Computed values

MACE-MPA-0 (machine-learned potential) run on rhombohedral In3ScO6 (indium scandium oxide) in R-3, R-3 ordered phase, 50% dissimilar pairs finished: incompressibility = 158 GPa
DFT-PBE run on tetragonal Nb1 O8 Si2 Y1 in I-4 finished: hole effective mass mh* harmonically averaged over directions = 1.588 mₑ
PW91 run on trigonal C1 Pb1 Si1 Sn1 in P3m1 finished: cell volume per atom = 22.8 Å3/atom
DFT-PBE run on tetragonal MnFeNi6 intermetallic in P4/mmm finished: density of states within about 0.2 eV of the Fermi energy = 0.737 states/eV per atom, spin polarization near the Fermi level = -32.07 %, maximum atom-resolved spin moment = 3.192 μ_B
DFT-PBE run on monoclinic C1 N2 Nb3 in C2/m finished: lowest zone-center optical phonon frequency (negative if imaginary) = 100.9 1/cm
PET-MAD-S 1.6 (machine-learned potential) run on cubic Y6ZnGaC2 (yttrium zinc gallium carbide) in Fm-3m finished: cell volume per atom = 23.0 Å3/atom
DFT (LDA) run on trigonal Ru2PtNi intermetallic in P3m1, -0.5% equibiaxial strain in (0001) (remark: doubtful: the average over energy may be far from the value at the Fermi level itself, and can even change the other way) finished: density of states within about 0.2 eV of the Fermi energy = 1.285 states/eV per atom
DFT-PBEsol run on rhombohedral La4Ti3O12 (lanthanum titanium oxide) in R-3, -2.25% equibiaxial strain in (0001) finished: cell volume per atom = 11.7 Å3/atom [observed: unstrained La4Ti3O12 (R-3): volume 12.33 Å³/atom (diffraction)]
PET-OMat-S (machine-learned potential) run on Mg3Cd2Zn3Se8 in Cmm2 finished: lowest zone-center optical phonon frequency (negative if imaginary) = 47.11 1/cm
DFT-PBEsol run on rhombohedral Li8VO6 (lithium vanadium oxide) in R-3 (remark: doubtful) finished: density of states within about 0.4 eV of the Fermi energy = 0.242 states/eV per atom, spin polarization near the Fermi level = 99.92 %
DFT-PBE run on Co3Mn in Pm-3m, -0.5% biaxial strain in the (001) plane (remark: doubtful) finished: density of states within about 0.2 eV of the Fermi energy = 2.035 states/eV per atom, Fermi velocity averaged over the Fermi surface = 2.084 10⁵ m/s, strain energy per atom = 0.689 meV per atom, mean in-plane normal stress in the tension-positive convention = -2.177 GPa
LAK run on monoclinic Ga1 In3 Se3 Te1 in Cm finished: hole effective mass mh* harmonically averaged over directions = 0.243 mₑ
HSE06@PBE run on GaInO3 in R3c, +3% biaxial strain in the (0001) plane finished: calculated Eg^dir = 2.615 eV [observed: unstrained GaInO3 (β-Ga2O3 type, C2/m): band gap 3.3 eV (approximate)]
PET-MAD-S 1.6 (machine-learned potential) run on tetragonal SrMg2In intermetallic in P4/mmm (remark: doubtful: it relaxed to a cell whose proportions differ from the given one's by over 8%) finished: isotropic shear modulus μ (Hill approximation) = 15.19 GPa, Young's modulus (Voigt–Reuss–Hill average) = 39.03 GPa, single-crystal elastic constant C11 = 42.66 GPa, single-crystal elastic constant C12 = 19.21 GPa, single-crystal elastic constant C13 = 26.38 GPa, single-crystal elastic constant C33 = 44.31 GPa
DFT (r2SCAN) run on SnS2 (tin sulfide), sheet, +3% equibiaxial in-plane strain finished: strain energy per atom = 19.02 meV per atom, mean normal membrane stress (tension positive) = 2.589 N/m
DFT-PBEsol run on tetragonal ZrMoC2 (zirconium molybdenum carbide) in P4/mmm, +0.75% equibiaxial strain in (001) finished: cell volume per atom = 11.4 Å3/atom
PBE+U run on orthorhombic MnReO5 (manganese rhenium oxide) in Pnma finished: a = 12.00 Å, cell length b = 5.519 Å, length of lattice vector c = 7.021 Å
DFT-PBEsol run on rhombohedral Cs1 H6 K1 O6 Sn1 in R3 finished: formation energy per atom = -1.40 eV atom⁻¹
DFT-PBEsol run on In3Al2P2As3 in R3m finished: cell volume per atom = 24.9 Å3/atom
hybrid DFT (HSE06) run on GaS, sheet finished: valence band maximum below the vacuum level = 6.82 eV
DFT-PBE run on hexagonal Br1 Ca2 Cl3 in P-6m2 finished: cell volume per atom = 35.9 Å3/atom
rev-vdW-DF2 run on monoclinic Pb3SnO4 (lead tin oxide) in Pm, +1% equibiaxial strain in (001) finished: calculated Eg^dir = 1.653 eV
PET-OMat-S (machine-learned potential) run on cubic RuCoAl2 intermetallic in Fm-3m finished: isotropic shear modulus μ (Hill approximation) = 107.5 GPa, Young's modulus (Voigt–Reuss–Hill average) = 270.0 GPa, single-crystal elastic constant C11 = 307.7 GPa, single-crystal elastic constant C12 = 123.1 GPa, single-crystal elastic constant C44 = 119.0 GPa, polycrystalline Poisson's ratio ν (Hill average) = 0.256
hybrid DFT (HSE06) run on PbSnO2 (lead tin oxide), sheet, uniaxially strained by -0.75% along a shortest lattice vector (remark: doubtful: the step to a band edge, which was taken from another method's bands, may not hold here) finished: calculated Eg = 3.32 eV